compound; space group; method; remark; result; lab value
cesium chromium tungsten nitride (CsCrWN4); R-3m, No. 166; r²SCAN; -; enthalpy of formation -0.48 eV atom⁻¹; -
Y3Au4In5; P-43m; r²SCAN; -; "rigidity modulus 28 GPa; modulus of elasticity in tension 75 GPa"; -
zirconium indium hydride (Zr2InH); I4/mcm, No. 140; r²SCAN; -; K0 114 GPa; -
yttrium manganese germanide (YMn6Ge6); P6/mmm, No. 191; r²SCAN; -; "max. atomic moment 2.46 μB; saturation magnetic polarisation Js 0.00 T; modulus of the electron spin polarization P(EF) 0.0 %; energy gain of the FM state over the most stable alternative spin configuration -18 meV per magnetic atom"; ordered moment 1.98 μB (for Mn, 2 K, neutron diffraction)
RbMnF4; P2; PBE; -; "max. atomic moment 3.23 μB; saturation magnetic polarisation Js 0.44 T; energy gain of the FM state over the most stable alternative spin configuration 3 meV per magnetic atom"; RbMnF4 (phase not stated): ordered moment 2.97 μB (for Mn, 1.5 K, neutron powder diffraction)
MgPbB2O5; P-1, No. 2; an optimally tuned hybrid with spin-orbit coupling; -; calculated band-gap energy 4.58 eV; -
TbRhIn5 intermetallic; P4/mmm, No. 123; PBE; -; "rigidity modulus 34.1 GPa; modulus of elasticity in tension 88 GPa"; -
Hg3Al2Te6; C2; r2SCAN+rVV10; -; enthalpy of formation -0.33 eV atom⁻¹; -
GaPO4; P-1; PBE; -; total magnetic moment per atom 0.00 Bohr magnetons per atom; -
Mn2CoP2; P-4m2; r²SCAN; -; enthalpy of formation -0.56 eV atom⁻¹; -
thallium chromium fluoride (TlCrF3); P21/c, No. 14; r2SCAN+U; -; total magnetic moment per atom 0.00 Bohr magnetons per atom; -
BaAlGeBi; I4/mmm, No. 139; PBE; -; average volume per atom 29.7 A^3/atom; -
bromine trifluoride; Cmc21, No. 36; r2SCAN+rVV10; -; K0 19 GPa; -
sodium manganese oxide (NaMn4O8); P1, No. 1; r2SCAN+U; the magnetic order is undecided; total magnetic moment per atom 0.00 Bohr magnetons per atom; -
nickel uranium sulfide (Ni3US4); Pm-3n, No. 223; r²SCAN; -; "rigidity modulus 57 GPa; modulus of elasticity in tension 144 GPa"; -
ZnWO3(TeO3); P3; r²SCAN; -; enthalpy of formation -1.70 eV atom⁻¹; -